{"formula": "LuScNi2", "sg": "Fm-3m", "xc": "r2SCAN", "volume per atom [Å³/atom]": 16.6}
{"formula": "PbCoIO6", "sg": "P312", "xc": "HSE06", "theoretical lowest direct bandgap [eV]": 3.54}
{"formula": "La2PdPtBi2", "sg": "P3m1", "xc": "HSE06", "total magnetic moment per atom [μB per atom]": 0.00}
{"formula": "NdIr4B4", "sg": "P4_2/n", "xc": "PBE", "volume per atom [Å³/atom]": 13.1, "expt.": "volume = 12.81 Å³/atom (diffraction)"}
{"formula": "MgZrN2", "sg": "R-3m", "xc": "r2SCAN", "ΔEf [eV per atom]": -1.60}
{"formula": "HfZrNi", "sg": "P4/mbm", "xc": "PBE", "modulus of elasticity in shear [GPa]": 18, "elastic modulus (E) [GPa]": 52}
{"formula": "CuTiF4", "sg": "P2_1/c", "xc": "r2SCAN+rVV10", "remark": "the magnetic order is undecided", "max. atomic moment [Bohr magnetons]": 0.71, "saturation magnetization [T]": 0.16, "lowest energy among non-FM spin configurations, referenced to FM [meV per magnetic atom]": 0.0}
{"formula": "RbVBr3", "sg": "P6_3/mmc", "xc": "r2SCAN+U", "degree of spin polarisation of a current flowing in the best direction [%]": 0.0, "max. AM spin splitting [eV]": 0.00, "avg. altermagnetic splitting ΔE_avg [eV]": 0.000, "energy by which the lowest altermagnetic ordering is favored over its best non-AM competitor [meV per magnetic atom]": -0.7}
{"formula": "Nb2Be2Zn", "sg": "P4/mbm", "xc": "r2SCAN", "D_calc [g/cc]": 6.79, "energy relative to the most stable decomposition products [meV atom⁻¹]": 58, "E_coh per atom [eV per atom]": 4.55, "electronic DOS g(EF) [per eV per atom]": 0.49}
{"formula": "Ni3Pd3Te4", "sg": "Cm", "xc": "r2SCAN", "ΔEf [eV per atom]": -0.23}
{"formula": "CsBeSbF6", "sg": "P21", "xc": "r2SCAN", "D_calc [g/cc]": 3.77, "E_coh per atom [eV per atom]": 4.35}
{"formula": "Co7Si", "sg": "Im-3m", "xc": "r2SCAN", "theoretical VBM–CBM gap [eV]": 0.00}